DFT results

DD-PBE0 predicts that C$_{18}$H$_{10}$Cl$_2$O$_2$S$_2$ in P$\bar{1}$ (uniaxial strain ε = -1.5% along [100]) has a calculated smallest direct gap of 2.906 eV. Experiment gives unstrained C18H10Cl2O2S2 (P-1) an optical gap of 2.08 eV (295 K, optical spectroscopy). LMBJ gives CaN$_6$ in Fddd a calculated smallest direct gap of 4.758 eV.